PET-OMat-S+D3(BJ) (machine-learned potential) run on In3Sb3SeTe8 in Cm finished: energy of formation = -0.2 eV/atom
DFT-PBE run on BaTiS3 in Amm2 finished: volume = 23 Å³/atom; vs experimental value: BaTiS3 (P63/mmc): volume 22.92 Å³/atom (diffraction)